Calculated properties

DFT-PBEsol run on GaCd2AgTe4 (I-42m), (001) in-plane biaxial strain of -0.5% finished: calculated lowest direct band-gap energy E_dir = 0.471 eV
AM05 run on antiperovskite Sr3NSb (Pm-3m) finished: calculated lowest direct band-gap energy E_dir = 0.168 eV; vs experiment: band gap 1.15 eV (powder, diffuse reflectance)
RS-DDH run on CaGeBr4 (C2/m) finished: calculated lowest direct band-gap energy E_dir = 4.271 eV
HSEsol run on In5AlSb6 (R3) finished: calculated lowest direct band-gap energy E_dir = 0.467 eV
vdW-DF-cx run on Cs2TlIrCl6 (Fm-3m) finished: calculated lowest direct band-gap energy E_dir = 1.665 eV
M11 run on Cs2HfCl4Br2 (C2/m), +2% biaxial strain in the (100) plane finished: calculated lowest direct band-gap energy E_dir = 10.25 eV
DFT-HSE06 run on AlAuTe2 (I-42d) finished: calculated lowest direct band-gap energy E_dir = 1.152 eV
DFT-HSE06 run on wurtzite AlN (P63mc), +2% [0001] uniaxial strain, lateral dimensions fixed finished: calculated lowest direct band-gap energy E_dir = 5.516 eV; vs experiment: unstrained AlN (2H, P63mc): band gap 6.2 eV (300 K)
GW (G0W0@r2SCAN) run on AsF4 (P1), pressure: 1.5 GPa finished: calculated lowest direct band-gap energy E_dir = 8.763 eV
DFT-PBEsol run on ZnBaOS (Cmcm) finished: calculated lowest direct band-gap energy E_dir = 2.378 eV
r2SCANh run on gamma-Sr2GeSe4, -2.25% (001) biaxial strain, out-of-plane dimension fixed finished: calculated lowest direct band-gap energy E_dir = 2.648 eV; vs experiment: unstrained Sr2GeSe4 (Ama2): band gap 2.0 eV (optical)
DFT-r2SCAN run on InAl4SbAs4 (Imm2), at 6 GPa finished: calculated lowest direct band-gap energy E_dir = 0.577 eV
DFT-HSE06 run on Sn2ZnBeAs4 (I-42m) finished: calculated lowest direct band-gap energy E_dir = 0.931 eV, hole effective mass mh* harmonically averaged over directions = 0.136 m_0
GW (G0W0@r2SCAN) run on Cd3MgSe3Te (P3m1), in the MgZn3Se3Te lattice finished: calculated lowest direct band-gap energy E_dir = 1.634 eV
DFT-HSE06 run on Al3P2Sb (I-4m2), +1% uniaxial strain along [001] finished: calculated lowest direct band-gap energy E_dir = 1.855 eV
mTASK run on Cs4ZnP2 (R-3m) finished: calculated lowest direct band-gap energy E_dir = 3.567 eV